Computed values

formula; symmetry; case; method; atomic volume [Å^3/atom]; measured
C5N4; R3c; +3% (11-20) biaxial strain; r²SCAN+rVV10; 14.2; -
WTi2S4Se2; P-6m2; -; r²SCAN+D3(BJ); 20.0; -
C6HBr2N3O6; C2; at 4.5 GPa; rVV10; 11.7; C6HBr2N3O6 (C2) at ambient pressure: volume 14.61 Å³/atom (296 K, diffraction)
TaNb2VN4; Pmm2; at 6 gigapascals; r²SCAN; 10.1; -